{"formula": "CaGe2", "sg": "No. 164", "case": "(10-11) face", "xc": "r²SCAN", "work function [eV]": 3.8}
{"formula": "BiSc2O2", "sg": "No. 139", "case": "(1 0 1) face", "xc": "r²SCAN", "work function [eV]": 4.0}
{"formula": "HfNi3", "sg": "Pm-3m", "case": "(211) surface, no spin", "xc": "r²SCAN", "work function [eV]": 4.2}
{"formula": "D022 TaPd3", "sg": "I4/mmm", "case": "(001) surface", "xc": "r²SCAN", "work function [eV]": 4.2}
{"formula": "B-phase VO2", "case": "(1 0 0) face", "xc": "r²SCAN", "work function [eV]": 5.2, "observed": "VO2 (P21/c): work function 4.81 eV"}
{"formula": "Lu3HfPt4Sn4", "sg": "No. 121", "case": "(1 0 2) face", "xc": "r²SCAN", "work function [eV]": 4.0}
{"formula": "MgAuAl", "sg": "P4/nmm", "case": "(001) surface", "xc": "r²SCAN", "work function [eV]": 3.6}
{"formula": "PtCu6", "sg": "No. 166", "case": "(10-10) face", "xc": "r²SCAN", "work function [eV]": 4.8}
{"formula": "MoIr2", "sg": "Pmmn", "case": "(031) surface", "xc": "r²SCAN", "work function [eV]": 4.9}
{"formula": "MnAu3", "sg": "Pm-3m", "case": "(221) surface", "xc": "r²SCAN", "work function [eV]": 4.7}
{"formula": "Fe3Pt", "sg": "No. 71", "case": "(0 1 5) face", "xc": "r²SCAN", "work function [eV]": 4.3}
{"formula": "MgCd3", "sg": "No. 221", "case": "(2 2 1) face", "xc": "r²SCAN", "work function [eV]": 4.0}
{"formula": "NaInPb2", "sg": "No. 123", "case": "(1 1 1) face", "xc": "r²SCAN", "work function [eV]": 3.6}
{"formula": "Tb3Au5Zn6", "sg": "No. 71", "case": "(0 1 1) face", "xc": "r²SCAN", "work function [eV]": 4.0}
{"formula": "pyrite IrTe2", "case": "(2 0 1) face", "xc": "r2SCAN+rVV10", "work function [eV]": 4.8, "observed": "IrTe2 (P-3m1): work function 5.3 eV (single crystal, (001) face, 298 K, photoemission secondary-electron edge)"}
{"formula": "YGe3", "sg": "Cmcm", "case": "(041) surface", "xc": "LDA", "work function [eV]": 4.5}
{"formula": "Pt3Cu2In3", "sg": "No. 63", "case": "(0 1 0) face", "xc": "r²SCAN", "work function [eV]": 4.3}
{"formula": "Sc2PdGa8", "sg": "No. 123", "case": "(1 1 3) face", "xc": "r²SCAN", "work function [eV]": 4.4}
{"formula": "BaAg8", "sg": "Cmmm", "case": "(010) surface", "xc": "r²SCAN", "work function [eV]": 2.2}
{"formula": "CaAuSn", "sg": "F-43m", "case": "(100) surface", "xc": "r²SCAN", "work function [eV]": 3.8}
{"formula": "Nb2ReB2", "sg": "No. 127", "case": "(2 1 1) face", "xc": "GGA-PBEsol", "work function [eV]": 4.4}
{"formula": "PdPb", "sg": "No. 194", "case": "(10-10) face", "xc": "r²SCAN", "work function [eV]": 4.0}
{"formula": "Hf5Te4", "sg": "No. 87", "case": "(2 1 0) face", "xc": "r²SCAN", "work function [eV]": 3.4}
{"formula": "TaW2GeSi5", "sg": "No. 5", "case": "(2 0 -1) face", "xc": "r²SCAN", "work function [eV]": 4.4}